Computed values

SnGeO$_{4}$ (P$\bar{4}$2$_{1}$m, no. 113)
functional: GGA-PBEsol
θ$_{D}$ from the mean sound velocity: 601.3 K

MoSO$_{6}$ (Pmn2$_{1}$, no. 31)
functional: rev-vdW-DF2
volume per atom: 13.7 A^3/atom
measured: MoSO6 (C2/c): volume 14.08 Å³/atom (153 K, diffraction)

MgZnTe$_{2}$ (P4/mmm, no. 123)
functional: GGA-PBE
volume per atom: 25.5 A^3/atom

Nb6HgSn (Pm-3)
functional: MACE-MPA-0 (machine-learned potential)
remark: without LO-TO splitting
maximum zone-center phonon frequency (no LO-TO splitting): 131 1/cm

CuGaAsCl (I2$_{1}$2$_{1}$2$_{1}$, no. 24)
functional: GGA-PBE
length of lattice vector a: 5.797 Å
b-axis lattice constant: 5.959 Å
cell parameter along the c axis: 10.75 Å
ρ: 4.356 g/cm³
⟨d$_{NN}$⟩: 2.419 Å
shortest Ga–neighbor distance in the first coordination shell: 2.415 Å

BaSr$_{2}$Nb$_{3}$O$_{9}$ (P4/mmm, no. 123)
functional: GGA-PBEsol
remark: doubtful
electronic DOS in a window of about ±0.4 eV centered on the Fermi energy: 0.235 states/eV per atom

TiIrSi$_{2}$ (Pmn2$_{1}$, no. 31)
functional: r²SCAN
remark: doubtful: it includes the strain energy of another functional's geometry
E$_{form}$: -0.61 eV per atom

NbWS$_{2}$Se$_{2}$, sheet, biaxially strained in plane by -1.6%
functional: GGA-PBE
remark: doubtful
E$_{vac}$ − E$_{F}$: 5.32 eV